DFT results

Crystal & Symmetry & Case & expt. & Functional & Remark & Result \\
\hline
21R-SiC & - & -1.6% (0001) biaxial strain & unstrained SiC (21R, R3m): band gap 2.86 eV (exciton energy gap, at 4.2 or 6 K) & GFN1-xTB (tight binding) & - & calculated band gap 2.12 eV \\
R8 Si & R-3 & - & Si (Fd-3m): shear modulus 66.5 GPa, Young's modulus 160 GPa (298 K) & DFT (PBE) & - & shear modulus (Hill average) 61.94 GPa; Young's modulus (Hill average) 147.7 GPa; elastic constant C11 176.6 GPa; elastic constant C12 39.27 GPa; elastic constant C13 39.30 GPa; elastic constant C33 136.5 GPa \\
NaLaPb2O6 & I-42m & - & - & r2SCAN meta-GGA & - & density 7.715 g/cm³; mean distance to the nearest neighbour 2.234 Å; lattice constant a 5.807 Å; lattice constant c 8.582 Å; mean distance from the Pb site to its 6 nearest neighbours 2.154 Å \\
Mo2SSe2Te & P3m1 & P3m1 order with 4% unlike pairs & - & DFT (PBE) & doubtful: it includes the strain energy of another functional's geometry & formation energy -0.55 eV/atom \\